Calculated properties

[r²SCAN+rVV10] 1T-TiSeS (P3m1): atomic volume = 20.7 Å3/atom
[r²SCAN] Zn2Ge3O8 (P4332): atomic volume = 10.7 Å3/atom; vs measured: volume 10.65 Å³/atom (diffraction)
[r²SCAN+U] V0.75Ru0.25O2 (Pmma, orthorhombic), random-alloy phase (remark: The cell didn't keep the structure that is given, since the atoms of one kind of site moved 0.13 Å together, so its values are those of a distorted form): atomic volume = 10.1 Å3/atom
[r²SCAN+U] GdV0.5Ti0.5O3 (Pnma, orthorhombic), random-alloy phase: atomic volume = 11.7 Å3/atom